DFT results

Calculations on S2 Se3 Te1 Zn6 (P1) (-1.5% uniaxial strain along [001]) with MACE-MPA-0 (machine-learned potential) yield a mean atomic volume of 23.2 Å3/atom.
Calculations on As2 Nb1 Zr1 (P6₃mc) with r2SCAN yield a density of states N(E) averaged over approximately E_F ± 0.2 eV of 0.515 states/eV per atom.
With r2SCAN, we obtain for Ba1 Mg1 Pd2 Zn2 (P-3m1) (+1% biaxial strain in the (11-20) plane) an a-axis lattice constant of 4.454 angstrom, a lattice parameter c of 7.659 angstrom, a crystal density of 6.442 g cm⁻³, an average nearest-neighbor distance of 2.772 angstrom, a shortest bond length from Pd to its first coordination sphere of 2.554 angstrom and a longest Pd bond length in the first coordination shell of 2.909 angstrom.
Calculations on Ca4 Mg4 S1 Se1 Te6 (Pm) with PBEsol (remark: doubtful: the cell and its end members may not have kept one structure) yield an alloy formation enthalpy from the Pm parent compounds Mg₈SeSTe₆ and Ca₈SeSTe₆ of 28.86 meV per atom.
With rev-vdW-DF2, we obtain for Ti₃C₂Sn MAX phase a density of states N(E) averaged over approximately E_F ± 0.4 eV of 0.343 states/eV per atom.
Calculations on strontium peroxide (SrO₂) (C2/c) (at 2.5 GPa) with DD-RSH-CAM yield a computed energy band gap of 7.49 eV.
Calculations on As3 P1 Rh4 Zr4 (P-43m) with r2SCAN yield a hole eff. mass (directional harmonic avg.) of 0.338 m_0, a maximum zone-centre vibrational frequency of the computational cell of 277.2 cm^-1 and an alloy formation enthalpy from the F-43m parent compounds ZrRhAs and ZrRhP of 3.220 meV per atom.
In the lab, unstrained SrMoO4 (I41/a) shows a highest zone-centre phonon of 887 cm⁻¹ (powder, Raman). With r2SCAN, we obtain for scheelite-type strontium molybdate (I4₁/a) (+1.5% biaxial strain in the (001) plane) (remark: without LO-TO splitting) a maximum zone-center phonon frequency (no LO-TO splitting) of 897 cm^-1.